C6H14N4O6 [P2_1/c] by r2SCAN+rVV10 → electrons per atom (filled shells, N 2p) 3.9, band centre from the valence band top (filled shells, N 2p) -4.76 eV
K3Ta(O2)4 (potassium tetraperoxotantalate(V)) [I-42m] by r2SCAN meta-GGA → bulk modulus 38 GPa
Bi3SbAs4 [Pm-3m] by r2SCAN+rVV10 → shear modulus 43.9 GPa, Young's modulus 110 GPa, Poisson ratio 0.25, density 8.39 g/cm³, hydrostatic bulk modulus 72.7 GPa, universal anisotropy index 2.0
Heusler InAg2Ho by r2SCAN meta-GGA → reflectance (450 nm) 51 %, reflectance (550 nm) 61 %, reflectance (633 nm) 56 %, reflectance (650 nm) 55 %
ZnScY [I4mm] by r2SCAN meta-GGA → electrons outside the atoms per formula unit 0.03
MoKCsBr6 [P312] by r2SCAN+U+rVV10 → quadrupole coupling size (K) 1.73 MHz, highest NQR line (K) 0.864 MHz, field gradient Vzz (Mo) 14.4 ×10²¹ V/m², field gradient's asymmetry (Mo) 0.00, quadrupole coupling size (Mo) 7.68 MHz, highest NQR line (Mo) 2.30 MHz
Al2Ga8Mg [P-1] by r2SCAN meta-GGA → elastic constant (C44) 9.3 GPa, elastic constant (C55) 18.1 GPa, elastic constant (C66) 16.6 GPa, elastic constant (C14) -3.6 GPa, elastic constant (C15) 1.9 GPa, elastic constant (C16) 0.0 GPa
Bi3Rb4SbSe8 [R-3m] by r2SCAN+rVV10 → band centre from the valence band top (filled shells, Sb 5s) -7.76 eV, electrons per atom (filled shells, Sb 5p) 2.3, electrons per atom (filled shells, Se 4p) 4.8, band centre from the valence band top (filled shells, Se 4p) -1.83 eV
MoTa4S8 [P6_3/mmc] by r2SCAN meta-GGA → net magnetic moment 0.00 μB/atom
ordered LiMg0.25Cd0.75 [P-4m2] by r2SCAN meta-GGA → interband ε2 (0.5 eV) 55, interband ε2 (0.75 eV) 31, interband ε2 (1 eV) 13, interband ε2 (1.25 eV) 6.0, interband ε2 (1.5 eV) 3.5, interband ε2 (2 eV) 1.6
Ga2Cu2LaCa [P-3m1] by r2SCAN meta-GGA → mean Bader charge (Ca) 1.40 e, mean Bader charge (La) 1.45 e, mean Bader charge (Cu) -0.73 e, mean Bader charge (Ga) -0.69 e
K2Ni(H2P2O7)2·2H2O [P-1] by r2SCAN+U → energy above hull 0.0 meV/atom, density 2.47 g/cm³
Cs2NaCoF6 [C2/m] by r2SCAN+U → elastic constant (C44) 10.4 GPa, elastic constant (C55) 19.1 GPa, elastic constant (C66) 15.0 GPa, elastic constant (C15) 2.6 GPa, elastic constant (C25) -2.6 GPa, elastic constant (C35) 0.1 GPa
Cr2(SO4)3 (chromium(III) sulphate) [P2_1/c] by r2SCAN+U → electron mass (along b) 3.7 m_e, electron mass (along a) 3.8 m_e
NiCoTh2 [P2_1/m] by r2SCAN meta-GGA → interband ε2 (3 eV) 18, interband ε2 (5 eV) 9.4
C15 Co2Ta by r2SCAN meta-GGA → wavelength (dip in reflectance) 500 nm, reflectance (dip in reflectance) 55 %
C2H3N3S [P2_1/c] by r2SCAN+rVV10 → electrons per atom (filled shells, S 3p) 3.9, band centre from the valence band top (filled shells, S 3p) -3.70 eV
Ba2RbCl5 [Immm] by r2SCAN+rVV10 shifted to the HSE06 gap → refractive index at 589 nm (along a) 1.67, refractive index at 589 nm (along b) 1.68, refractive index at 589 nm (along c) 1.69
CdRb4Cl6 [R-3c] by r2SCAN+rVV10 → theoretical least direct gap 4.72 eV
SnNiHf10Sb4 [I422], tin-119 Mössbauer spectra by r2SCAN meta-GGA → isomer shift against CaSnO3 or SnO2 (Sn) 1.55 mm/s, quadrupole splitting (Sn) -0.66 mm/s, field gradient Vzz (Sn) 7.93 ×10²¹ V/m², field gradient's asymmetry (Sn) 0.00
Fe(NH3)2PO4 [P21/c] by r2SCAN+U → elastic constant (C11) 191 GPa, elastic constant (C12) 24.6 GPa, elastic constant (C13) 35.0 GPa, elastic constant (C22) 71.1 GPa, elastic constant (C23) 47.9 GPa, elastic constant (C33) 67.7 GPa
Hf2Co3CuAl2 [P3m1] by r2SCAN meta-GGA → states at the Fermi level per eV per atom of its element (Hf 5d) 0.58, states at the Fermi level per eV per atom of its element (Co 3d) 0.51, states at the Fermi level per eV per atom of its element (Cu 3d) 0.096, states at the Fermi level per eV per atom of its element (Al 3p) 0.42
Y2HoRb3Se6 [C2/m] by r2SCAN+rVV10 → hole mass (along b) 0.53 m_e, hole mass (along a) 0.53 m_e, hole mass (normal to the ab plane) 3.5 m_e
FeTiSi [P-62m] by r2SCAN meta-GGA → volume 13.2 Å³/atom; vs expt.: FeTiSi (Ima2): volume 13.23 Å³/atom (diffraction)